formula & space group & case & method & result & experimental value \\
\hline
Mo$_{4}$RhPt intermetallic & F$\bar{4}$3m, No. 216 & - & PET-OMat-S (machine-learned potential) & longitudinal speed of sound in a polycrystal 4.973 km/s; transverse speed of sound in a polycrystal 2.151 km/s; elastic Debye temperature 287.6 K & - \\
TiSSe & C2, No. 5 & I212121 atomic arrangement & hybrid DFT (HSE06) & theoretical band gap 1.83 eV & - \\
Cs$_{4}$Ag$_{2}$PBi & Amm2, No. 38 & - & r²SCAN+rVV10 & onset of strong absorption (10 per μm) 1.925 eV; reflectance at 589 nm 33.30 %; refractive index at 589 nm 3.539; extinction coefficient at 589 nm 0.788; refractive index at 193 nm 1.085; extinction coefficient at 193 nm 1.095 & - \\
CoPtSi$_{4}$ (cobalt platinum silicide) & P4/mmm, No. 123 & - & DFT-PBEsol & volume 14.1 Å³/atom & - \\
Cs2K2ZnBi2 & R-3m & - & PET-OMat-S (machine-learned potential) & bulk modulus 9 GPa & - \\
MnTe$_{2}$ (manganese ditelluride) & Cmce, No. 64 & -0.8% equibiaxial strain in (001) & rev-vdW-DF2 & density of states within about 0.2 eV of the Fermi level 0.719 states/eV per atom; spin polarisation near the Fermi level -19.56 %; largest spin moment on one atom 2.829 μB; magnetocrystalline anisotropy (positive for an easy axis) 0.606 meV/atom; magnetocrystalline anisotropy per volume (positive for an easy axis) 3.813 MJ/m³; orbital moment of the most magnetic element 0.070 μB & unstrained MnTe2 (Pa-3): ordered moment = 4.28 μB (for Mn, 4 K, neutron diffraction) \\
CuCd2InSe4 & Cm & - & PBEsol+D3(BJ) & volume 25.1 Å³/atom & - \\
CuGaAs2Se6 & P-31c & - & r²SCANh & theoretical smallest direct gap 0.626 eV & - \\
Sc$_{2}$RuIr intermetallic & Fm$\bar{3}$m, No. 225 & - & hybrid DFT (HSE06) & theoretical band gap 0.00 eV & - \\
Ba2SnTe3 & C2/c & - & hybrid DFT (HSE06) & theoretical smallest direct gap 2.327 eV & - \\
Sc$_{4}$PtAuAg$_{6}$ intermetallic & I4mm, No. 107 & - & PET-OMat-S (machine-learned potential) & volume 18.7 Å³/atom & - \\
Al$_{2}$Ta$_{4}$CN & P$\bar{3}$m1, No. 164 & - & DFT (r2SCAN) & density of states within about 0.4 eV of the Fermi level 0.280 states/eV per atom & - \\